At the r2SCAN level, CsBaFe4P4 [P4/mmm] shows a largest atomic moment of 2.55 μB, a magnetisation of 0.00 T, a size of the spin polarisation at Fermi level of 0.0 % and a lead of parallel spins over the best other order of -178 meV per magnetic atom.

At the r2SCAN level, monoclinic AgTaO$_5$Te [C2/m] shows a volume of 14.9 Å³/atom.

At the PBEsol level, ScVGe [P4/nmm] (remark: the magnetic order is undecided) shows a largest atomic moment of 0.11 μB, a magnetisation of 0.07 T, a size of the spin polarisation at Fermi level of 3 % and a lead of parallel spins over the best other order of 1 meV per magnetic atom.

At the G0W0 with the Bethe-Salpeter equation (from r2SCAN) level, rhombohedral Al$_2$MgGeO$_6$ [R3] shows a calculated optical gap by G0W0 and the Bethe-Salpeter equation of 7.14 eV, an energy of the lowest direct exciton by G0W0 and the Bethe-Salpeter equation of 7.18 eV and a calculated binding energy of the exciton that the optical gap counts of 0.52 eV.

According to r2SCAN, orthorhombic AuMgCsSe$_2$ [Cccm] has a magnetic moment of 0.00 μB/atom.

At the r2SCAN+rVV10 level, LiSbSe2 [R-3m] shows a density of 5.22 g/cm³, an energy above competing phases of 12 meV/atom and a cohesive energy of 3.16 eV/atom.

At the r2SCAN+rVV10 level, tetragonal Tl$_4$AuKSe$_2$ [I4/mcm] shows a density of 8.88 g/cm³, an energy above competing phases of 61 meV/atom and a cohesive energy of 2.88 eV/atom.

According to r2SCAN+U, cubic ReCrNa$_2$O$_6$ [Fm$\bar{3}$m] has a formation energy of -2.08 eV/atom.

According to HSE06, YBeScO4 [Pnma] has a calculated least direct gap of 6.19 eV.

At the r2SCAN+D4 level, cubic selenium(IV) chloride [I$\bar{4}$3m] shows a calculated least direct gap of 3.30 eV.

At the r2SCAN level, tetragonal Zn$_2$Rh$_2$Mg$_2$Pr [P4$_2$/mnm] shows a density of 6.99 g/cm³, an energy above competing phases of 50 meV/atom and a states at Fermi level of 0.44 per eV per atom.

According to HSE06 under pressure (with r2SCAN+rVV10's cells and pressures), trigonal caesium silver bismuth iodide [P$\bar{3}$m1] has a HSE06 gap's slope with the logarithm of the volume of 3.19 eV and a least direct HSE06 gap's slope with the logarithm of the volume of 2.98 eV.

At the HSE06 level, tetragonal GaBe$_2$LiSe$_4$ [I$\bar{4}$] shows a calculated least direct gap of 3.08 eV, a density of 4.33 g/cm³ and an energy above competing phases of 33 meV/atom.

At the r2SCAN level, NiPO4 [C2/c] shows a largest atomic moment of 0.97 μB, a magnetisation of 0.20 T, a size of the spin polarisation at Fermi level of 20 % and a lead of parallel spins over the best other order of 11 meV per magnetic atom.

In the lab, DyBa2SbO6 (Fm-3m) shows a band gap of 4.52 eV (UV-Vis reflectance). According to HSE06, cubic DyBa$_2$SbO$_6$ [Fm$\bar{3}$m] (remark: 4f levels left out) has a calculated band gap of 5.87 eV.

According to r2SCAN, rhombohedral Pd$_4$Os$_3$Re$_5$ [R3m] has a formation energy of -0.05 eV/atom.

At the r2SCAN+U level, monoclinic FeBa$_2$O$_3$ [P2$_1$/c] shows a magnetic moment of 0.00 μB/atom.

According to HSE06, arsenopyrite-type FeSbS has a calculated band gap of 1.35 eV.

At the r2SCAN+D4 level, monoclinic SbICl$_2$F$_6$ [P2/c] shows a magnetic moment of 0.00 μB/atom.

According to PBE, K2OsNCl5 [I4mm] has a calculated band gap of 1.68 eV.

According to PBEsol, calcite-type aluminium orthoborate has a formation energy of -2.79 eV/atom.

At the PBEsol level, rhombohedral GaFe$_3$F$_{12}$ [R$\bar{3}$c] shows a magnetic moment of 0.00 μB/atom.

At the r2SCAN level, orthorhombic Zn$_2$BaSb$_2$ [Pnma] shows a calculated band gap of 0.10 eV.

According to HSE06, tetragonal BiCsTe$_4$ [P4/nbm] has a calculated least direct gap of 0.67 eV.